As measured, Bi2Se3 (R-3m) has a bulk modulus of 53 GPa (rhombohedral tetradymite, 300 K, high-pressure powder XRD). With LDA, Reuss's bound, as under hydrostatic pressure, we obtain for rhombohedral Bi2Se3 [R-3m] a bulk modulus of 43 GPa. When TiO2 (P42/mnm) is measured, the shear modulus is 111 GPa (rutile), the Young's modulus is 283 GPa (rutile, ceramic), the Poisson's ratio is 0.28 (rutile), the C11 is 267.4 GPa (rutile, single crystal), the C12 is 178 GPa (rutile, single crystal, 298 K, adiabatic) and the C13 is 146 GPa (rutile, 298 K). With PBE+D3, we obtain for rutile TiO2 an isotropic shear modulus of 109 GPa, an isotropic Young's modulus of 281 GPa, an isotropic Poisson's ratio of 0.288, an elastic constant C11 of 268 GPa, an elastic constant C12 of 191 GPa and an elastic constant C13 of 155 GPa.